First-principles data

- Sr3ZrAl2O9 in P-3m1, neutral V_O center (next to 1 Al and 1 Zr), periodic cell with 45 atoms: DFT-PBEsol density of states N(E) averaged over approximately E_F ± 0.4 eV 0.453 states/eV per atom
- TiMo2S6 in Cm, Bi_Mo center (site 2 of 2), site fraction 1/6: MACE-MPA-0 (machine-learned potential) (remark: doubtful: it includes the strain energy of another functional's geometry) energy of substitution 4.33 eV
- TaV3Ga2C2 (11-20) in P3m1, t_film = 5.9 Å: DFT-HSE06 calculated band gap 0.00 eV
- Zr5NbC6 (010) in C2/m, t_film = 9.8 Å: DFT-r2SCAN E_surf 3.31 J/m²
- BeB2C2 in Pmmn, Hg_B center (site 3 of 3), site fraction 1/16: DFT-r2SCAN a 5.462 Å, b lattice parameter 6.312 Å, unit-cell parameter c 4.720 Å, average nearest-neighbor distance at the 3-coordinate dopant site 2.219 Å, change in average atomic volume 4.607 %
- BaZn2Bi2 in I4/mmm: BLYP E_f -0.42 eV per atom
- lithium strontium orthosilicate (Li2SrSiO4) in I-42m, neutral V_Li center, 32-atom host supercell, chemical potentials taken from the elemental phases: DFT-r2SCAN energy of formation 4.83 eV
- Mn4FePtNi4, slab model of the (110) surface, ~9 Å thick, indexed on the ordered crystal's axes, outermost Mn replaced by Pd: HISS density of states N(E) averaged over approximately E_F ± 0.2 eV 0.180 states/eV per atom, highest spin magnetic moment among all atomic sites 4.262 μB
- Y3Cu7Zn2 in C2/m, neutral Y vacancy (16-fold site), 36-atom cell: vdW-DF3-opt1 density of states N(E) averaged over approximately E_F ± 0.4 eV 0.569 states/eV per atom
- Hf3ZrP3O in Imma: DFT-r2SCAN (remark: doubtful: the cell and its end members may not have kept one structure) energy relative to the composition-weighted average of Zr4P3O and Hf4P3O in their Cmmm forms -4.803 meV per atom
- B2S2O9, neutral V_B center in a sheet, 52-atom host supercell, chemical potentials taken from the elemental phases: DFT-HSE06 (remark: doubtful: it includes the strain energy of another functional's geometry) energy of formation 11.68 eV
- YAu2In, slab model of the (110) surface, thickness ≈ 7 Å, Ag substituted for the outermost Au: DFT-r2SCAN workfunction 3.97 eV
- NaBTiO4 in I-4, Sr_Na center, site fraction 1/5: r2SCAN+rVV10 total spin moment per cell 1 μB, highest spin magnetic moment among all atomic sites 0.715 μB
- CoNi3Cu2, slab model of the (0001) surface, approximately 12 Å thick: DFT-r2SCAN density of states N(E) averaged over approximately E_F ± 0.2 eV 0.964 states/eV per atom, spin polarization P close to the Fermi level -66.04 %, highest spin magnetic moment among all atomic sites 2.038 μB
- Mg4ZnIn5 (110) in P4/mmm, t_film = 6.7 Å: BEEF-vdW (remark: doubtful) density of states N(E) averaged over approximately E_F ± 0.2 eV 0.500 states/eV per atom
- Be3ZnSeTe3 in Pmm2: DFT-PBEsol volume per atom 22.1 Å3/atom
- GeSi3C in R3m, Co_Si center (site 3 of 6), site fraction 1/18: DFT (LDA) density of states N(E) averaged over approximately E_F ± 0.4 eV 0.183 states/eV per atom
- ZnAg4 in Immm: DFT-PBEsol density of states N(E) averaged over approximately E_F ± 0.4 eV 0.274 states/eV per atom
- Ni2CuIn in I4/mmm: SevenNet-0 (machine-learned potential) (remark: without LO-TO splitting) highest optical phonon frequency at Γ 231 1/cm
- Fe2Cu4Al5In3 in C2: PET-OMat-S (machine-learned potential) E_f -0.04 eV per atom
- InAlTe2 in R3m: DFT-HSE06 calculated band gap 0.00 eV
- Sr2Pt4CuAl3 in P-4m2, Li_Cu center, site fraction 1/4: BLYP density of states N(E) averaged over approximately E_F ± 0.4 eV 0.437 states/eV per atom
- MgHg5SeTe5 in P1, neutral V_Hg center (site 3 of 5), 36-atom host supercell, chemical potentials taken from the elemental phases: rev-vdW-DF2 (remark: doubtful: it includes the strain energy of another functional's geometry) energy of formation 1.28 eV
- AgCuHgGeSe4 in I-4, neutral Ge vacancy, 32-atom cell: DFT-r2SCAN mean outward NN displacement Δr around the defect -0.195 Å, maximum host-atom displacement Δr_max 0.623 Å
- RbTl2F7 (100) in Cmmm, t_film = 6.9 Å: DFT-HSE06 IP 9.73 eV
- Ni3Te2Se4 in C2/m: DFT-PBEsol density of states N(E) averaged over approximately E_F ± 0.2 eV 0.545 states/eV per atom
- RbLi2SbBr6 in R-3: DFT-HSE06 calculated band gap 3.71 eV
- HgAuCu4Sb2S8 in Amm2: DFT-r2SCAN calculated band gap 0.00 eV
- Mn5Ir (10-10) in P-62m, t_film = 7.6 Å: DFT-r2SCAN workfunction 4.37 eV
- CaIn2Ir4Ge4, (001) film, about 13 Å thick (on the ordered crystal's own axes), with Si for the outermost Ge: DFT-HSE06 calculated band gap 0.00 eV
- HfZrVS6 in Cm: rVV10 E_f -1.40 eV per atom
- 1T-hafnium diselenide in P-3m1: DFT-HSE06 calculated largest E_g near the Fermi energy 1.195 eV, calculated energy of the lowest unoccupied state relative to the highest occupied state 1.195 eV [measured: band gap 1.1 eV]